[DFT-PBE] lithium orthoniobate (Li₃NbO₄) in Pmn2₁: theoretical density = 3.18 g/cm3, energy relative to competing phases = -43 meV atom⁻¹, cohesive energy per atom = 5.48 eV/atom
[r²SCAN+rVV10] (ClO2)RuF6 in P2/c: net magnetic moment μ = 0.00 μ_B/atom
[r²SCAN+rVV10] cubic double perovskite Sr₂CrOsO₆: heat of formation = -2.49 eV/atom
[r²SCAN+U] Li₂MnCrO₄ in C2/m: largest site-resolved magnetic moment = 3.35 μ_B, saturation magnetization = 0.00 T, energy gain of the FM state over the most stable alternative spin configuration = -37 meV per magnetic atom
[DFT (r2SCAN)] ScNi₅ in F4̄3m: net magnetic moment μ = 0.38 μ_B/atom
[DFT-PBE] LiMn3Fe3P4 in P-6m2: net magnetic moment μ = 0.76 μ_B/atom
[r²SCAN+rVV10] BiSiTe3 in P-31m: net magnetic moment μ = 0.00 μ_B/atom
[DFT (r2SCAN)] ZnCo₂InSe₄ in P4̄2m: theoretical density = 5.46 g/cm3, energy relative to competing phases = 53 meV atom⁻¹, cohesive energy per atom = 3.43 eV/atom, total density of states (TDOS) at EF = 0.17 per eV per atom
[DFT-PBE] K2ZnF4 in I4/mmm: net magnetic moment μ = 0.00 μ_B/atom
[r²SCAN+rVV10] Rb₂AgAuBr₆ in I4/mmm: net magnetic moment μ = 0.00 μ_B/atom
[r²SCAN+rVV10] 2H-molybdenum(IV) sulfide: bulk modulus = 58 GPa [measured: bulk modulus 53.4 GPa]
[HSE06+D3] Rb₂GeBr₅Cl in I4mm: theoretical minimum direct band gap = 1.80 eV, theoretical density = 4.19 g/cm3, energy relative to competing phases = 4 meV atom⁻¹
[hybrid DFT (HSE06)] CsVCl3 in P63/mmc: bandgap calculated with the HSE06 hybrid functional = 4.36 eV
[DFT (r2SCAN)] tricalcium uranate (Ca₃UO₆) in R3̄: average volume per atom = 15.2 A^3/atom [measured: Ca3UO6 (P21): volume 14.16 Å³/atom (diffraction)]
[DFT (r2SCAN)] LaHf₄Zn₈ in P6/mmm: heat of formation = -0.28 eV/atom
[PBEsol+U+V] VTcOF₅ in P2/c, element: Tc: mean linear-response U = 5.14 eV, mean linear-response V (metal–ligand) = 1.46 eV, d character of the VBM (PBEsol+U+V) = 29 %